SrTm2O4 (Pnma): calculated and measured properties

Volume. Calculations give 13.98 Å³/atom with DFT (r2SCAN) and 13.82 Å³/atom with r2SCAN+rVV10. Measurements give 14.26 Å³/atom (diffraction).